Calculated properties

WTe₂ (tungsten ditelluride), 2D sheet, uniaxially strained by +3% along a shortest lattice vector
functional: HSE06@PBE
calculated smallest valence-to-conduction band gap at the same k-point: 1.472 eV

BaSrBi4O12 (P2/m), on the lattice of BaSrSb4O12
functional: PBEsol
calculated smallest valence-to-conduction band gap at the same k-point: 2.204 eV

Bi1 Sb1 Se2 Te1, 2D sheet
functional: r²SCAN+rVV10
calculated smallest valence-to-conduction band gap at the same k-point: 1.383 eV

edgarbaileyite (Hg₆Si₂O₇), under uniaxial strain of -1% in the [010] direction
functional: PBE
calculated smallest valence-to-conduction band gap at the same k-point: 1.784 eV

C6 Si5 Sn1 (P3m1), (101̄0) in-plane biaxial strain of -0.75%
functional: GFN1-xTB (tight binding)
calculated smallest valence-to-conduction band gap at the same k-point: 2.521 eV

Hf1 S4 Sn1 (P3m1), [11̄00]–[112̄0] shear strain: +2.25%
functional: GLLB-SC
calculated smallest valence-to-conduction band gap at the same k-point: 2.768 eV

Ba1 Hf1 O6 Sr1 Zr1 (P2/m)
functional: HSE06@PBE
calculated smallest valence-to-conduction band gap at the same k-point: 5.405 eV

La1 O6 Sc2 Y1 (Cm), under uniaxial strain of +1.5% in the [100] direction
functional: HSE06
calculated smallest valence-to-conduction band gap at the same k-point: 4.993 eV

LaCuOS (lanthanum copper oxysulfide) (P4/nmm)
functional: HSE06
calculated smallest valence-to-conduction band gap at the same k-point: 2.897 eV
experiment: band gap 3.1 eV (ZrCuSiAs type, direct)

Li2AgF3 (P-3m1)
functional: HSE06@PBE
calculated smallest valence-to-conduction band gap at the same k-point: 4.099 eV

Al1 In1 N10 Sc8 (P4/m), [110]–[001] shear strain: +1.5%
functional: PBE
calculated smallest valence-to-conduction band gap at the same k-point: 0.607 eV

CdZrO₃ (cadmium zirconate) (R3c), under uniaxial strain of -1.5% in the [11̄00] direction
functional: HSE06@PBE
calculated smallest valence-to-conduction band gap at the same k-point: 4.187 eV

Al2 As1 Ga2 P3 (Amm2), [001]–[010] shear strain: +1.8%
functional: PBEsol
calculated smallest valence-to-conduction band gap at the same k-point: 1.308 eV

Ge5 Si3 Sn2 (I4̄m2), under uniaxial strain of -1.6% in the [110] direction
functional: B3LYP
calculated smallest valence-to-conduction band gap at the same k-point: 1.087 eV

MgSnO3 (P4mm)
functional: HSE06@PBE
calculated smallest valence-to-conduction band gap at the same k-point: 2.848 eV

Sb₂Te₃ (antimony telluride), 2D sheet, strained -1.5% along both in-plane axes
functional: HSEsol
calculated smallest valence-to-conduction band gap at the same k-point: 1.218 eV

Al2 As2 Ga1 Sb1 (P3m1)
functional: HSE06+D3(BJ)
calculated smallest valence-to-conduction band gap at the same k-point: 0.789 eV

Br6 Ge2 Mg1 (P3̄m1)
functional: rSCAN
calculated smallest valence-to-conduction band gap at the same k-point: 2.645 eV

TlCl (Pm-3m)
functional: HSE06@PBE
calculated smallest valence-to-conduction band gap at the same k-point: 2.572 eV
experiment: smallest direct gap 3.42 eV

Mg3 O4 Zn1 (Pmm2), (010) in-plane biaxial strain of +1.5%
functional: mBJ
calculated smallest valence-to-conduction band gap at the same k-point: 4.780 eV

O2 Pb1 Sn1 (P4mm)
functional: HSE06@PBE
calculated smallest valence-to-conduction band gap at the same k-point: 2.385 eV

Ta₂O₅ (tantalum pentoxide) (I4/mmm), at a pressure of 20 GPa
functional: PBE
calculated smallest valence-to-conduction band gap at the same k-point: 1.806 eV
experiment: Ta2O5 (Amm2) at ambient pressure: band gap 4.0 eV (powder, diffuse reflectance)

wurtzite indium phosphide, under uniaxial strain of +1.2% in the [0001] direction
functional: GW (G0W0@LDA)
calculated smallest valence-to-conduction band gap at the same k-point: 1.182 eV
experiment: InP (P63mc): band gap 1.42 eV (nanostructure, 300 K, photoluminescence)

Ca1 O2 Zn1 (P4̄m2)
functional: PBE+D3(BJ)
calculated smallest valence-to-conduction band gap at the same k-point: 2.076 eV

Mg1 O2 Zn1 (P4̄m2)
functional: HSE06@PBE
calculated smallest valence-to-conduction band gap at the same k-point: 3.598 eV
experiment: Mg1 O2 Zn1 (alloy, P63mc): band gap 4.5 eV (film)

Mo1 O9 W2 (P3̄m1), under uniaxial strain of +1.5% in the [0001] direction
functional: HSE06@PBE
calculated smallest valence-to-conduction band gap at the same k-point: 2.143 eV

hexagonal gallium phosphide, (112̄0) in-plane biaxial strain of +1.5%
functional: r2SCAN
calculated smallest valence-to-conduction band gap at the same k-point: 1.759 eV
experiment: GaP (wurtzite, P63mc): band gap 2.13 eV (nanostructure, 4 K)

Al3GaP4 (P-43m), -0.8% biaxial strain in the (111) plane
functional: HSE06@PBE
calculated smallest valence-to-conduction band gap at the same k-point: 2.274 eV

3C-silicon carbide (F4̄3m), [001]–[110] shear strain: +3.6%
functional: GW (G0W0@PBE)
calculated smallest valence-to-conduction band gap at the same k-point: 5.328 eV
experiment: unstrained SiC (3C, F-43m): smallest direct gap 6.0 eV (298 K)

Ge1 N8 Si3 Sn1 Zr1 (R3m)
functional: PBE0@PBE
calculated smallest valence-to-conduction band gap at the same k-point: 2.897 eV

Hg1 Se4 Te1 Zn4 (Imm2), (001) in-plane biaxial strain of -1.2%
functional: HSE06
calculated smallest valence-to-conduction band gap at the same k-point: 1.286 eV

In5AlN6 (R3)
functional: HSE06
calculated smallest valence-to-conduction band gap at the same k-point: 1.290 eV